Computed values

1. TlCdCrBr6 (space group P312), on the lattice of TlCdCrCl6: PBEsol+DMFT calculated energy gap 1.21 eV
2. C16H22Br6F2N2Sn (space group P-1): r²SCAN+D3(BJ) calculated energy gap 2.51 eV [experiment: optical gap = 2.58 eV]
3. BaTiO3 (space group Amm2), +1.8% shear strain between [001] and [010]: HSE calculated energy gap 3.79 eV [experiment: unstrained BaTiO3 (perovskite, P4mm): band gap = 3.3 eV (approximate)]
4. ScAl2Ga2N5 (space group C2): r²SCAN calculated energy gap 3.50 eV
5. ScRhInAl4 (space group P4/mmm): LDA calculated energy gap 0.00 eV
6. Ga4B3As7 (space group R3): HSE calculated energy gap 1.81 eV
7. PdGe2 (space group Cmce), +4.5% uniaxial strain along [001]: HSE calculated energy gap 0.00 eV
8. Sr4In6O12S (space group I-43m): HSE calculated energy gap 2.73 eV
9. C4H12I4N2 (space group P-1), at 3 GPa: HSE calculated energy gap 2.63 eV
10. Co3Pd2Fe3 (space group P3m1), on the lattice of Co3Pd2Ge3: HSE12s calculated energy gap 0.00 eV
11. Zn4P6N12S (space group I-43m), -3% uniaxial strain along [111]: HSE calculated energy gap 5.87 eV
12. silicon disulfide (space group Fd-3m): HSEsol calculated energy gap 0.00 eV
13. BaSbO3 (space group C2/m): r²SCAN calculated energy gap 0.91 eV [experiment: BaSbO3 (breathing-distorted cubic perovskite, Fm-3m): smallest direct gap = 2.54 eV (powder, 300 K, diffuse reflectance spectroscopy)]
14. Ca2HfTiO6 (space group I4/m): evGW0@PBEsol calculated energy gap 5.37 eV
15. Cs2InSb (space group P21/m), -1% uniaxial strain along [010]: GGA-PBEsol calculated energy gap 0.27 eV
16. LuCuO2 (space group P63/mmc): HSE calculated energy gap 3.97 eV
17. nitronium nitrate (nitrogen pentoxide): HSE06+D3 calculated energy gap 2.94 eV
18. LiTlTiF6 (space group P312), +3% biaxial strain in the (0001) plane, other dimensions held: DD-r²SCANH calculated energy gap 7.73 eV
19. LiBGeS4 (space group C2): WC calculated energy gap 1.39 eV
20. MgCoIrSn (space group F-43m): M06-SX calculated energy gap 0.00 eV
21. Zr3Ti3GaBi2 (space group P-62m), +0.8% biaxial strain in the (0001) plane: vdW-DF3-opt2 calculated energy gap 0.00 eV
22. Zr4VB3N2 (space group R-3m): r²SCAN calculated energy gap 0.00 eV
23. BiInSb2Te6 (space group C2), C2 order with 54% unlike pairs: HSE calculated energy gap 0.00 eV
24. KTaF6 (space group P42/mcm): HSE calculated energy gap 8.71 eV
25. C4H10N2S4 (space group P21/c): PBE0 calculated energy gap 2.13 eV
26. Cu4ZnCdGe2S2Se6 (space group Cm), at 1.5 GPa: EV93 calculated energy gap 0.42 eV
27. Hf5MoNi4 (space group P4/mmm): r²SCAN calculated energy gap 0.00 eV
28. Rb2Ag2HfSe4 (space group C222): HSE calculated energy gap 2.51 eV
29. C6H2Br2N2O (space group P212121), at 1 GPa: LDA calculated energy gap 1.71 eV
30. MgCdSSe (space group R3m), on the lattice of MgZnSSe: r²SCAN+SOC calculated energy gap 1.88 eV
31. Nb2CrMn3Ni6 (space group C2/m): r²SCAN calculated energy gap 0.00 eV
32. Na2TlInI4 (space group Imma): HSE calculated energy gap 3.14 eV